How well do first-principles methods describe Tl2PbZrSe4 (C2/c)?

### Volume
| source | value | notes |
|---|---|---|
| r²SCAN | 28.79 Å³/atom | calculated |
| r2SCAN+rVV10 | 28.1 Å³/atom | calculated |
| experiment | 27.93 Å³/atom | 296 K, diffraction |